DFT results

| Formula | Symmetry | System | Theory | Remark | Result | observed |
|---|---|---|---|---|---|---|
| rock-salt HfC | - | - | PET-OMAD-S (machine-learned potential) | - | volume per atom 12.2 Å^3/atom | - |
| monoclinic Ti2PtNiSi4 (titanium platinum nickel silicide) | Pm | under biaxial strain of +1% in the (001) plane | PBEsol | - | near-Fermi-level density of states (DOS, window half-width ≈ 0.2 eV) 0.302 states/eV per atom | - |
| SnSi4C5 | R3m | - | PBEsol | - | hole effective mass (harmonic mean over directions) 0.607 m_0 | - |
| trigonal InGa2BAs4 | P3m1 | - | GFN1-xTB (tight binding) | - | elastic stiffness coefficient c44 22.80 GPa; VRH Poisson's ratio 0.338; hardness (Vickers, empirical estimate) 3.994 GPa; aggregate compressional wave velocity V_P 4.460 km s⁻¹; isotropic aggregate V_S 2.205 km s⁻¹; θ_D from the mean sound velocity 264.8 K | - |
| monoclinic Mg2Sn3O8 (magnesium tin oxide) | C2/m | - | MACE-MPA-0 (machine-learned potential) | - | formation energy -2.09 eV/atom | - |
| hexagonal ordered Mg0.5Zn0.5O | P-6m2 | - | PBEsol | - | formation energy -2.10 eV/atom | - |
| tetragonal Na2Ti2Sb2O | I4/mmm | under biaxial strain of +1.2% in the (110) plane | PBE | - | (110) out-of-plane strain -0.938 % | - |
| monoclinic ordered PdTe0.5Se1.5 | P21 | - | LDA | - | near-Fermi-level density of states (DOS, window half-width ≈ 0.4 eV) 0.563 states/eV per atom | - |
| PbHgSSe | P3m1 | - | MACE-MPA-0 (machine-learned potential) | - | formation energy -0.24 eV/atom | - |
| CsTlFBr | P4mm | - | PBE+rVV10L | doubtful | hole effective mass (harmonic mean over directions) 0.634 m_0 | - |
| CdO | Fm-3m | - | WC | - | volume per atom 13.0 Å^3/atom | volume 12.94 Å³/atom (diffraction) |
| Co2AgAl2 | I4/mmm | - | SevenNet-l3i5 (machine-learned potential) | doubtful: it relaxed to a cell whose proportions differ from the given one's by over 8% | elastic stiffness coefficient c44 40.40 GPa; VRH Poisson's ratio 0.371; aggregate compressional wave velocity V_P 5.463 km s⁻¹; isotropic aggregate V_S 2.475 km s⁻¹; θ_D from the mean sound velocity 348.8 K | - |
| Nb2W2Se7Te | P3m1 | - | PBE+D3(BJ) | - | volume per atom 21.0 Å^3/atom | - |
| TiSSe | - | ultrathin sheet | LDA | - | work function 5.67 eV | - |
| TaGaP | P-62m | +1% uniaxial strain along [0001] | PBEsol | - | mean lateral strain ε_lat -0.308 % | - |
| monoclinic Zn3Sb2O8 | P21/c | - | PBEsol | - | average distance from the Sb site to its 4 nearest neighbors 1.949 Å | - |